DFT (PBEsol) predicts that AgCuS (Cmcm, orthorhombic) (at p = 5 GPa) has a V/N of 15.7 Å³ per atom. Experimentally, AgCuS (Cmcm) at ambient pressure has a volume of 18.00 Å³/atom (diffraction).
DFT (PBE) predicts that CsAlO2 (Fd-3m, cubic) has a V/N of 17.3 Å³ per atom. As measured, it has a volume of 16.60 Å³/atom (diffraction).
DFT (PBEsol) predicts that Bi2RuCoO6 (P4/mmm, tetragonal) has a V/N of 11.6 Å³ per atom.
rigid-ion Morse (force field) gives FeAlO3 (R32, rhombohedral) (at p = 6 GPa) a V/N of 8.7 Å³ per atom. When FeAlO3 (Pna21) at ambient pressure is measured, the volume is 9.85 Å³/atom (298 K, diffraction).